Computed values

Q: What does r2SCAN+rVV10 give for the molybdenum nitride Mo3N2 in Fddd, no. 70?
A: The magnetic moment per atom is 0.00 μB/atom.

Q: What does r²SCAN give for the aluminum vanadium tungsten oxide Al7VW12O48 in P1, no. 1?
A: The cell volume per atom is 15.5 A^3/atom.

Q: What does G0W0 with spin-orbit coupling give for the silver tantalum tungsten oxide AgTaWO6 in R3, no. 146?
A: The computed band gap is 3.13 eV.

Task: estimate the r²SCAN result for the ruthenium aluminum boride Ru4Al3B2 in P4/mmm, no. 123.
Answer: computed band gap 0.00 eV

Q: What does r²SCAN give for F1 O3 Sc1 Te1 in P2_1/m, no. 11?
A: The computed band gap is 3.52 eV.

Q: What does the study of a defect in HSE06 (with r2SCAN+rVV10's lattice and size correction) give for the F_i defect in tin tungsten oxide Sn2WO5 in P2_1/c, no. 14?
A: The donor level below the CBM (HSE06) is 1.42 eV, the acceptor transition level of the defect above the valence band maximum (HSE06) is 1.48 eV and the deepest defect level from the nearest band edge (HSE06) is 1.42 eV.

Q: What does r²SCAN give for O3 Sb1 Tl1 in R-3, no. 148?
A: The enthalpy of formation is -1.40 eV/atom.

Q: What does HSE06 give for the magnesium niobium nitride Mg2NbN3 in C2/c, no. 15?
A: The computed minimum direct band gap is 2.52 eV and the computed band-gap energy (incl. SOC) is 1.94 eV.

Task: estimate the r2SCAN+U result for O4 Si1 V2 in Fd-3m, no. 227.
Answer: enthalpy of formation -2.61 eV/atom

Q: What does HSE06 give for CdFe2O4 spinel ferrite?
A: The computed minimum direct band gap is 3.44 eV, the calculated density is 5.79 g/cm^3 and the energy relative to the most stable decomposition products is -3 meV atom⁻¹.
Measurements on CdFe2O4 (Fd-3m) find a density of 5.76 g/cm³ (spinel, X-ray density). Measurements on CdFe2O4 (alloy, Fd-3m) find a smallest direct gap of 2.1 eV (film, 130 nm, optical absorption).

Q: What does r2SCAN+rVV10 give for the (110) surface of Li1 Sb1 Se3 Sn1 in P2_1/c, no. 14?
A: The surface energy per unit area is 0.30 J m⁻².

Q: What does HSE06 give for LuMoO4 in C2/c?
A: The cell volume per atom is 11.7 A^3/atom.